Calculated properties

At the hybrid DFT (HSE06) level, Sn3Se2 (tin selenide) (P21/m, #11) (constrained to the Sn3Te2 lattice) (remark: doubtful: the step to a band edge, which was taken from another method's bands, may not hold here) shows a computed VBM–CBM gap of 0.37 eV. According to hybrid DFT (HSE06), MgCdZn2S4 (magnesium cadmium zinc sulfide) (P3m1, #156) ((0001) biaxial strain, ε = +1%) has a computed VBM–CBM gap of 2.65 eV. According to DFT (LDA), Ag2Li4BiSb (silver lithium bismuth antimonide) (P4/nmm, #129) (ε_[100] = -1%, uniaxial) has a computed VBM–CBM gap of 0.00 eV. At the hybrid DFT (HSE06) level, 2H-tungsten diselenide shows a computed VBM–CBM gap of 1.47 eV. Experiment gives WSe2 (P63/mmc) a band gap of 1.2 eV (2H, bulk, indirect). According to DFT-PBEsol, Sr2TiSnO6 (strontium titanium tin oxide) (Fm-3m, #225) (+2% biaxial (001) strain at constant perpendicular cell length) has a computed VBM–CBM gap of 2.98 eV. According to DFT (r2SCAN), tetragonal tungsten trioxide (P4/nmm, #129) has a computed VBM–CBM gap of 0.93 eV. When WO3 (P21/c) is measured, the band gap is 2.7 eV. According to HSE06@PBE, InAlS3 (indium aluminum sulfide) (P63/mmc, #194) (+1% [11-20] uniaxial strain, lateral dimensions fixed) has a computed VBM–CBM gap of 2.08 eV. According to DFT (LDA), Cs2SnGeBr6 (P4/m) (+1.6% biaxial strain in the (100) plane) has a computed VBM–CBM gap of 0.27 eV. In the lab, unstrained Cs2SnGeBr6 (alloy, Pm-3m) shows a band gap of 1.9 eV (diffuse reflectance).